## CaMnSe2 (space group I41/amd)
DFT-PBE results
remark: without LO-TO splitting
highest zone-center phonon frequency: 241 cm⁻¹

## Mn2ZnTe3 (space group P-3m1)
DFT-PBEsol results
formation energy: -0.01 eV per atom

## LiMgPdCd (space group F-43m)
LDA (VWN) results
density of states within about 0.2 eV of the Fermi level: 0.371 states/eV per atom
mean Fermi velocity: 9.208 10⁵ m/s

## AlBSb2 (space group C2/m)
rev-vdW-DF2 results
lattice constant a: 11.37 Å
lattice constant b: 3.616 Å
lattice constant c: 9.483 Å
density: 5.286 g/cm³
mean distance to the nearest neighbour: 2.204 Å
β of the conventional cell: 115.0 °

## B5AlN5P (space group P3m1)
MACE-MPA-0 (machine-learned potential) results
volume: 7.6 Å³ per atom

## In (space group I41/amd)
DFT-PBEsol results
density: 7.162 g/cm³
mean distance to the nearest neighbour: 3.034 Å
lattice constant a: 5.868 Å
lattice constant c: 3.093 Å
mean distance from the In site to its 6 nearest neighbours: 3.054 Å
measured: In (A6, I4/mmm): density 7.31 g/cm³ (298 K)

## Li2O (space group Fm-3m)
DFT-PBE results
computed smallest direct gap: 5.223 eV

## In3P2As (space group P63mc)
GFN1-xTB (tight binding) results
lowest optical phonon at the zone centre (negative if imaginary): 23.19 cm⁻¹

## MnFeNi6 (space group P4/mmm)
MEAM (force field) results
bulk modulus: 181 GPa

## Co3Ni2Si10 (space group C2/m)
DFT-PBEsol results
elastic Debye temperature: 578.5 K

## LaAu (space group Cmcm), under biaxial strain of -1% in the (001) plane
DFT-PBEsol results
remark: without LO-TO splitting
highest zone-center phonon frequency: 126 cm⁻¹

## Ga2PAs (space group F-43m)
SevenNet-0 (machine-learned potential) results
formation energy: -0.39 eV per atom

## TiTaNi2Si4 (space group P2/m)
DFT-PBE results
formation energy: -0.42 eV per atom

## ScGa2AlS6 (space group R3)
MACE-MPA-0 (machine-learned potential) results
lowest optical phonon at the zone centre (negative if imaginary): 63.16 cm⁻¹

## Sn2SSe (space group R-3m)
DFT-PBE results
volume: 26.4 Å³ per atom

## Mg6CdZnO8 (space group P4/mmm), +1.5% biaxial strain in the (001) plane
HSE06@PBE results
computed band gap: 2.90 eV

## PdO (space group Fm-3m)
DFT-PBEsol results
volume: 11.1 Å³ per atom
measured: PdO (P42/mmc): volume 12.23 Å³/atom (diffraction)

## BaAl2Si2 (space group Pnma)
PET-OMAD-S (machine-learned potential) results
volume: 22.8 Å³ per atom
measured: volume 23.12 Å³/atom (10 K, diffraction)

## SbSi2TaO8 (space group I-4m2)
MACE-MPA-0 (machine-learned potential) results
formation energy: -2.51 eV per atom

## Mo3ReS8 (space group P-6m2), pressurized to 3 GPa
vdW-DF results
density of states within about 0.4 eV of the Fermi level: 0.248 states/eV per atom

## Ca3Al2N4 (space group C2/c), ε_[001] = +1%, uniaxial
DFT-PBE results
longest distance from Al to its first shell of neighbours: 1.978 Å
mean transverse strain: -0.246 %

## PtCoNi2 (space group R3m)
PET-OMat-S (machine-learned potential) results
formation energy: 0.03 eV per atom

## BaReH9 (space group P63/mmc), on the lattice of SrReH9
DFT-PBE results
static dielectric constant: 9.9

## Ag3Zn3Sn2 (space group Pmm2)
DFT-PBE results
remark: doubtful
density of states within about 0.2 eV of the Fermi level: 0.336 states/eV per atom